First-principles data

formula & symmetry & system & theory & result & expt. \\
\hline
w-indium nitride & - & -0.75% uniaxial deformation along [1$\bar{1}$00] & DFT-LDA & wavenumber of the lowest-lying optical phonon at the Brillouin zone centre (negative if imaginary) 84.37 cm⁻¹ & - \\
PbSnO$_3$ (lead metastannate) & #87 & - & r2SCANh & computed E$_{gap}$ 2.54 eV & PbSnO3 (Fd-3m): band gap = 2.8 eV (powder, UV-vis diffuse reflectance) \\